Formula  Space group  System  Method  Result  experiment
delafossite PdCoO2  #166  (11-20) face, film thickness 7.0 Å  DFT (PBEsol)  vacuum work function 4.7 eV  PdCoO2 (R-3m): work function 7.8 eV (single crystal, (0001) face, scanning tunnelling microscopy)
HfTi4N5  #166  O_N (site 2 of 3), 20% O doping  DFT (PBEsol)  N(E) within ~0.4 eV of EF 0.422 states/eV per atom  -
Al2O3  -  (0001) film, around 9 angstroms thick, outermost aluminum swapped out for indium  HSE06 hybrid DFT  calculated band gap 3.5 eV  -
B1 CaTe  -  (1 1 0) face, film thickness 8.9 Å  DFT (PBEsol)  nearest-neighbor distance averaged over all atoms 3.052 Å; slab thickness between the outermost nuclei 6.927 Å; shortest interatomic distance d_min 3.019 Å  -